With HSEsol, we obtain for ordered InSb<sub>0.25</sub>As<sub>0.75</sub> (P-43m, cubic) (+1% isotropic strain within the (001) plane) (remark: doubtful: the step to a band edge, which was taken from another method's bands, may not hold here) a calculated E<sub>gap</sub> of 0.00 eV. With HSE06@PBE, we obtain for rutile GeO2 (P42/mnm) (+0.8% uniaxial strain along [100]) a calculated E<sub>gap</sub> of 3.40 eV. In the lab, unstrained GeO2 (rutile, P42/mnm) shows a band gap of 4.68 eV (10 K, optical absorption).